When GaIn5As3PSb2 (P1) is calculated with r²SCAN, the cell length a is 6.151 angstrom, the cell length b is 6.152 angstrom, the cell length c is 9.708 angstrom, the volumetric mass density is 5.446 g/cc, the average nearest-neighbor distance is 2.585 angstrom and the shortest Ga–X distance (X in the first shell) is 2.426 angstrom.
When the Ni-Sn-Pb compound Ni6SnPb (Cmmm) is calculated with r²SCAN, the mean separation ⟨d⟩ between lead and its 12 closest neighbors is 2.649 angstrom.
We ran PBEsol on Y4Ca2SO7 (R3m) and found that its bulk modulus B_0 is 103 GPa.
We ran optB88-vdW on the Ni-Pt-Al compound NiPt3Al8 (Pm-3m) and found that its wavenumber of the lowest-lying optical phonon at the Brillouin zone centre (negative if imaginary) is 101.3 cm^-1.
We ran MACE-MPA-0 (machine-learned potential) on the Ti-W-Ni compound Ti2WNi (Fm-3m) and found that its bulk modulus B_0 is 178 GPa.
We ran r²SCAN on the niobium vanadium carbide NbVC (Cmmm) and found that its volumetric mass density is 6.833 g/cc, its average nearest-neighbor distance is 2.065 angstrom, its cell length a is 6.669 angstrom, its cell length b is 7.385 angstrom, its cell length c is 3.076 angstrom and its mean bond length between the Nb site and its 3 nearest neighbours is 2.168 angstrom.
Experimentally, MgInBr3 (Pnma) has a volume of 28.69 Å³/atom (diffraction). We ran SevenNet-0 (machine-learned potential) on MgInBr3 (Pm-3m) and found that its volume per atom is 30.4 Å³ per atom.
When Ba8SbP3 (Amm2) is calculated with r²SCAN, the highest zone-center phonon frequency of the computed cell is 198.8 cm^-1.
When V3Ge (P4/mmm) is calculated with PBEsol, the bulk resistivity × MFP, basal plane is 10.79 10⁻¹⁶ Ω m² and the ρλ along the c-axis is 7.834 10⁻¹⁶ Ω m².
When Ti2Nb3 (R-3m) is calculated with SevenNet-0 (machine-learned potential), the polycrystalline shear modulus in the Voigt-Reuss-Hill approximation is 9.75 GPa, the E_VRH is 28.60 GPa, the elastic constant C11 is 158.5 GPa, the elastic constant C12 is 137.4 GPa, the elastic constant C13 is 133.5 GPa and the elastic constant C33 is 152.8 GPa.
When the strontium iridium copper nitride Sr2IrCuN2 (Pmmm) is calculated with MACE-MPA-0 (machine-learned potential), the polycrystalline shear modulus in the Voigt-Reuss-Hill approximation is 35.12 GPa, the E_VRH is 91.06 GPa, the Poisson's ratio (Hill) is 0.296, the longitudinal sound velocity v_l (polycrystalline) is 4.190 km/s, the polycrystalline transverse sound velocity is 2.254 km/s and the θ_D from the mean sound velocity is 283.9 K.
When Cs2MgH4 (I4/mmm) (+2.4% biaxial strain in the (100) plane) is calculated with PBEsol (remark: without LO-TO splitting), the highest optical phonon frequency at Γ is 998 cm^-1.